crystal	space group	case	observed	theory	volume per atom [Å3/atom]
PbZnSSe	Pmm2	-	-	PET-OMat-S (machine-learned potential)	29.2
cesium hexafluorobismuthate	R-3	-1% biaxial strain in the (0001) plane	unstrained CsBiF6 (R-3): volume = 18.78 Å³/atom (diffraction)	PET-OMat-S (machine-learned potential)	20.7
barium iron niobate	Fm-3m	-	-	PBEsol	13.1
CsYHgSe3	Cmcm	-	volume = 30.65 Å³/atom (153 K, diffraction)	r2SCAN	32.0
dibarium silicide	Fm-3m	-	-	CHGNet 0.3.0+D3(BJ) (machine-learned potential)	40.2
ordered W0.5Mo0.5N	Imm2	-0.5% uniaxial strain along [100]	-	SevenNet-l3i5 (machine-learned potential)	10.2
K2WAuF6	Fm-3m	-	-	PBEsol	23.9
silica	P2_12_12_1	+1.5% biaxial strain in the (100) plane	unstrained SiO2 (P212121): volume = 15.57 Å³/atom (diffraction)	non-SCC DFTB (tight binding)	14.0